Simulation summary

In experiments on C9H5N (P-1), the volume is 11.28 Å³/atom (120 K, diffraction). Within r²SCAN+rVV10, C9H5N (P-1, triclinic) is found to have a volume of 11 Å³/atom. Within DFT-r2SCAN, Ga1 Mg1 O4 V1 (Imma, orthorhombic) is found to have a volume of 10 Å³/atom. B1 Cu1 S2 (P2_1, monoclinic) (uniaxial [001] strain of -0.75%) was studied in DFT-r2SCAN, where its volume equals 16 Å³/atom. When unstrained CsPbBr3 (Pnma) is measured, the volume is 39.66 Å³/atom (293 K, diffraction). Within DFT-PBEsol, orthorhombic cesium lead bromide (Pnma, orthorhombic) ((010)-plane biaxial strain: -0.5%) is found to have a volume of 36 Å³/atom. Within PET-OMat-S (machine-learned potential), Ca4 Se1 Sr2 Te5 (C2/m, monoclinic) (uniaxial [010] strain of +2%) is found to have a volume of 34 Å³/atom. Al2 As1 P1 (P-4m2, tetragonal) was studied in DFT-r2SCAN, where its volume equals 22 Å³/atom. When U3O8 (C222) is measured, the volume is 15.08 Å³/atom (diffraction). U3O8 (P-62m) was studied in DFT-r2SCAN, where its volume equals 15 Å³/atom. When C7H7BrN2S (P-1) at ambient pressure is measured, the volume is 11.90 Å³/atom (100 K, diffraction). C7H7BrN2S (P-1, triclinic) (2 GPa) was studied in rVV10, where its volume equals 10 Å³/atom. magnesium indium telluride (MgIn2Te4) (Ama2, orthorhombic) was studied in MACE-MPA-0 (machine-learned potential), where its volume equals 37 Å³/atom. In the lab, CF4 (C2/c) shows a volume of 13.32 Å³/atom (diffraction). Within rVV10, α-CF4 (C2/c) is found to have a volume of 13 Å³/atom. Experimentally, Mo1 Pt2 (Immm) at ambient pressure has a volume of 15.06 Å³/atom (diffraction). Within MEAM (force field), Mo1 Pt2 (Immm, orthorhombic) (4 GPa) is found to have a volume of 15 Å³/atom. Al4 As1 Ga2 P5 (Cm, monoclinic) ((001)-plane biaxial strain: +3%) was studied in GFN1-xTB (tight binding), where its volume equals 23 Å³/atom. Within r²SCAN+rVV10, Nb4 Ni3 Rh1 (Pmmm, orthorhombic) is found to have a volume of 14 Å³/atom. Within DFT-HSE06, As5 Ga3 In2 (Cm, monoclinic) is found to have a volume of 25 Å³/atom. Ag3 Bi2 Cu2 Ni1 (R3m, rhombohedral) was studied in DFT-r2SCAN, where its volume equals 18 Å³/atom. Within DFT-PBEsol, N6 Zn1 (C2, monoclinic) (4 GPa) is found to have a volume of 12 Å³/atom. Al4 Co1 Pt1 Rh2 (R-3m, rhombohedral) ((0001)-plane biaxial strain: -2%) was studied in DFT-PBEsol, where its volume equals 13 Å³/atom. Br2 Cl4 Se1 Tl2 (I4/mmm, tetragonal) ((001)-plane biaxial strain: +3%) was studied in DFT-PBEsol, where its volume equals 28 Å³/atom. Fe1 Sb1 Ti1 (P6_3mc, hexagonal) was studied in SCAN+rVV10 (remark: doubtful), where its volume equals 17 Å³/atom. In experiments on unstrained Na2O (Fm-3m), the volume is 14.25 Å³/atom (diffraction). Within DFT-r2SCAN, sodium oxide (Na2O) (Fd-3m, cubic) ((111)-plane biaxial strain: +1%) is found to have a volume of 41 Å³/atom. Within DFT-r2SCAN, As6 Cu4 N12 O1 (I-43m, cubic) is found to have a volume of 13 Å³/atom. ScPt2Ga (P4/mmm) was studied in rMS-RPBEl, where its volume equals 16 Å³/atom. In experiments on TaNi3 (Pmmn), the volume is 12.34 Å³/atom (diffraction). Within SevenNet-l3i5 (machine-learned potential), TaNi3 (Pmmn) is found to have a volume of 12 Å³/atom. Ba2ZnMg (Imm2) was studied in PET-OMat-S (machine-learned potential), where its volume equals 37 Å³/atom.